Calculated properties

Q: What does PET-OMAD-S (machine-learned potential) give for AgInSe2 (space group I4/mcm)?
A: The mean atomic volume is 22.5 Å3/atom.
Experimentally, AgInSe2 (I-42d) has a volume of 27.27 Å³/atom (diffraction).

Q: What does r2SCAN meta-GGA give for TaNbCo6 (space group P-6m2) (-2.4% uniaxial strain along [0001])?
A: The D(E) averaged from about 0.2 eV below to about 0.2 eV above E_F is 0.854 states/eV per atom, the strain energy per atom is 9.034 meV/atom and the uniaxial stress (tension positive) is -10.38 GPa.

Q: What does rev-vdW-DF2 give for SnBi4Te7 (space group P-3m1) (-1.5% biaxial strain in the (0001) plane)?
A: The mean atomic volume is 33.9 Å3/atom.

Q: What does DFT (PBE) give for H2CoSeO5 (space group C2/c)?
A: The shortest center-to-vertex distance in the H coordination polyhedron is 1.000 Å and the distance from hydrogen to the furthest atom in its first coordination sphere is 1.000 Å.

Q: What does r2SCAN meta-GGA give for tetragonal NaAgSc₂Te₂Se₂ (space group P4/mmm) (+1.8% shear strain between [110] and [001])?
A: The D(E) averaged from about 0.2 eV below to about 0.2 eV above E_F is 0.222 states/eV per atom, the strain energy per atom is 0.568 meV/atom and the stress in shear is 0.421 GPa.

Q: What does PET-MAD-S 1.6 (machine-learned potential) give for hexagonal hafnium ruthenium carbide (HfRuC) (space group P6̄2m)?
A: The mean atomic volume is 12.4 Å3/atom.

Task: estimate the DFT (PBE) result for BiAlO3 (space group Pmm2) (at 3 GPa).
Answer: distance from oxygen to the furthest atom in its first coordination sphere 2.203 Å and volume strain ε_V -4.112 %

Task: estimate the r2SCAN+rVV10 result for rhombohedral intermetallic MoCu (space group R3̄m).
Answer: formation energy per atom 0.38 eV atom⁻¹